Simulation summary

## ordered Zn2Sn0.5Si0.5O4 [I-4]
GGA-PBE results
remark: doubtful: it includes the strain energy of another functional's geometry
formation energy per atom: -1.6 eV per atom

## ScGa3O6 [Cm], +2% (001) biaxial strain
GFN1-xTB (tight binding) results
strain energy: 6.091 meV atom⁻¹
mean in-plane normal stress in the tension-positive convention: 4.614 GPa

## CaCd2P2 [P-3m1], under an applied pressure of 3 GPa
GGA-PBEsol results
volume per atom: 21 Å3/atom
experimental value: CaCd2P2 (P-3m1) at ambient pressure: volume 22.28 Å³/atom (diffraction)

## 2H-TaS2, under an applied pressure of 6 GPa
PBE+rVV10L results
calculated VBM–CBM gap: 0.0 eV

## Ga3Al3AsP5 [P1], shear strain of +1.5% between the [100] and [001] directions
HSE06@PBE results
calculated E_g^dir: 2.233 eV

## FeCd13 [C2/m], +1.5% [010] uniaxial strain
PET-OMat-S (machine-learned potential) results
strain energy: 0.308 meV atom⁻¹
uniaxial tensile stress (negative in compression): 0.313 GPa

## ordered LiTa0.5Nb0.5O3 [R3]
GGA-PBEsol results
volume per atom: 11 Å3/atom

## Ca2ZnAs2 [I4/mmm]
PBE+D3(BJ) results
lowest zone-centre optic mode frequency (negative when imaginary): 34.56 cm⁻¹